compound	symmetry	case	method	remark	result	observed
NiTeSe	P3m1, No. 156	(11$\bar{2}$0) face, film thickness 3.7 Å	MACE-MPA-0 (machine-learned potential)	-	surface energy per unit area 0.4 J m-2	-
yttrium scandium indium nitride (YScInN$_3$)	I4mm, No. 107	neutral scandium vacancy, 30-atom supercell, referenced to the pure elements	r²SCAN	doubtful: it includes the strain energy of another functional's geometry	E$_f$ 9.4 eV	-
yttrium scandium nitride (YScN$_2$)	C2/m, No. 12	-	PET-MAD-S 1.6 (machine-learned potential)	without LO-TO splitting	highest optical phonon frequency at Γ 614 cm⁻¹	-
Li-Ru-Ga compound LiRuGa$_2$	Fm$\bar{3}$m, No. 225	-	PBE	-	DOS within ~0.2 eV of E$_F$ 0.426 states/eV per atom; ⟨v$_F$⟩ 7.012 10⁵ m/s	-
Pt-Au compound PtAu$_5$	C2/m, No. 12	-	PET-OMat-S (machine-learned potential)	-	V/N 17 Å^3/atom	-
zinc-blende InSb	-	(110) face, film thickness 4.7 Å	PBE	-	mean NN distance 2.827 Å; height difference between the highest and lowest nuclei in the film 2.988 Å; minimum distance between any two atoms 2.827 Å	-
In-Al compound InAl$_5$	C2/m, No. 12	(010) face, film thickness 4.5 Å	LDA	-	E$_{vac}$ − E$_F$ 4.4 eV	-
MoW$_3$Ge$_4$Si$_4$	I4mm, No. 107	-	AM05	doubtful: it includes the strain energy of another functional's geometry	E$_f$ -0.3 eV/atom	-
Co-Ni-Cu compound CoNiCu	C2/m, No. 12	(100) face, film thickness 6.1 Å	PBEsol	-	total magnetic moment per atom 0.8 μB per atom	-
Ga$_3$P$_2$As	P3m1, No. 156	neutral arsenic-on-phosphorus antisite defect (site 2 of 2), 24-atom supercell, referenced to the pure elements	PBEsol	-	E$_f$ 0.2 eV	-
BAlP$_2$	R3m, No. 160	neutral boron-on-aluminum antisite defect, 28-atom host supercell	HSE06	-	theoretical largest eigenvalue gap in the neighborhood of the Fermi level 1.473 eV; theoretical gap between the highest occupied and lowest unoccupied levels 1.473 eV	-
Ni3S2	R32	(0001) surface, 7.1 Å film	r²SCAN	-	E$_{vac}$ − E$_F$ 5.4 eV	-
Pt2Mo-type VNi2	Immm	(001) surface, 7.5 Å film	WC	-	DOS within ~0.2 eV of E$_F$ 1.419 states/eV per atom	-
MgCdZnCuO$_4$	Pm, No. 6	-	LDA	-	DOS within ~0.4 eV of E$_F$ 0.378 states/eV per atom; spin polarization near E$_F$ -48.96 %; largest on-site spin moment 0.532 μ_B	-
antifluorite Na$_2$Te	-	neutral tellurium interstitial, 24-atom supercell, Te-rich conditions	PBE	-	E$_f$ 1.4 eV	-
Ta2AsP	Imm2	-	PBE	-	V/N 17 Å^3/atom	-
scandium copper indium oxide (ScCu$_2$InO$_4$)	P$\bar{3}$m1, No. 164	nitrogen on the oxygen site (site 1 of 2), 1/16 substitution	HSEsol	-	theoretical largest eigenvalue gap in the neighborhood of the Fermi level 1.453 eV; theoretical gap between the highest occupied and lowest unoccupied levels 0.252 eV; total spin moment per cell 1 μ_B; largest on-site spin moment 0.348 μ_B	-
beta-tin Si	-	-	LDA	-	DOS within ~0.4 eV of E$_F$ 0.388 states/eV per atom	-
TiSnSi$_2$O$_8$	Immm, No. 71	antimony on the silicon site, 1/6 substitution	HSE06	-	theoretical largest eigenvalue gap in the neighborhood of the Fermi level 3.174 eV; theoretical gap between the highest occupied and lowest unoccupied levels 0.000 eV	-
WC-type NbN	-	(11$\bar{2}$0) face, film thickness 10.4 Å	r²SCAN	-	E$_{vac}$ − E$_F$ 4.1 eV	NbN (phase not stated): work function = 3.92 eV
BiSb$_3$Te$_6$	Cm, No. 8	2D form, 1-layer-thick film	SevenNet-0+D3(BJ) (machine-learned potential)	-	cleavage energy 0.4 J m-2	-
Sb$_2$S$_3$	Pnma, No. 62	2D form, 1-layer-thick film	r²SCAN	-	ionisation energy 5.5 eV	-
Sn4S5Se3	Pm	sheet, 2 layers	HSE06@PBE	-	theoretical E$_{gap}$ 1.6 eV	bulk SnS1.25Se0.75 (alloy, P-3m1): optical gap = 1.71 eV (300 K, piezoreflectance)
MgCdSSe	P3m1, No. 156	(11$\bar{2}$0) face, film thickness 12.5 Å	revPBE	-	ionisation energy 5.8 eV	-